We ran rVV10 on OsO4 (space group I-42m) (8 GPa) and found that its lowest optical phonon at the zone centre (negative if imaginary) is 186.2 cm⁻¹.
When TiMoS3Se (space group P3m1) (+0.75% uniaxial strain along [11-20]) is calculated with r2SCAN+D3(BJ), the lowest optical phonon at the zone centre (negative if imaginary) is 29.47 cm⁻¹.
When CoPtCu10 (space group C2/m) (at 1.5 GPa) is calculated with MACE-MPA-0 (machine-learned potential), the lowest optical phonon at the zone centre (negative if imaginary) is 84.25 cm⁻¹.
We ran rVV10 on NiSe2 (space group P-3m1) and found that its lowest optical phonon at the zone centre (negative if imaginary) is 116.1 cm⁻¹.
When Al0.5Ga0.5N (alloy, P63mc) is measured, the electronic permittivity is 4.4 (film, in the basal plane, infrared ellipsometry). When AlGaN2 (space group R3m) (+1% (10-10) biaxial strain) is calculated with DFT (r2SCAN), the lowest optical phonon at the zone centre (negative if imaginary) is 116.6 cm⁻¹, the mean electronic relative permittivity is 4.845 and the long-wavelength refractive index (mean over directions) is 2.201.
We ran vdW-DF2 on trigonal Se (-1.5% (10-10) biaxial strain) and found that its lowest optical phonon at the zone centre (negative if imaginary) is 94.76 cm⁻¹.
When AgK5O2Po (space group P4/mmm) is calculated with r2SCAN+D3(BJ)-ATM, the lowest optical phonon at the zone centre (negative if imaginary) is 59.88 cm⁻¹, the mean electronic relative permittivity is 3.392 and the long-wavelength refractive index (mean over directions) is 1.842.
We ran DFT (r2SCAN) on Pt2CoSc3 (space group P4/mmm) and found that its lowest optical phonon at the zone centre (negative if imaginary) is 75.31 cm⁻¹.
We ran rVV10 on TlCl2Br (space group Cm) (1.5 GPa) and found that its lowest optical phonon at the zone centre (negative if imaginary) is 32.66 cm⁻¹.
When CaLa2SnN (space group P4/mmm) is calculated with DFT (r2SCAN), the lowest optical phonon at the zone centre (negative if imaginary) is 85.54 cm⁻¹.
When Sc2Se2O6ClF (space group Pm) is calculated with DFT-PBEsol, the lowest optical phonon at the zone centre (negative if imaginary) is 56.56 cm⁻¹, the mean electronic relative permittivity is 3.465 and the long-wavelength refractive index (mean over directions) is 1.861.
When Sn3Tl7 (space group C2/m) is calculated with DFT (r2SCAN), the lowest optical phonon at the zone centre (negative if imaginary) is 17.19 cm⁻¹.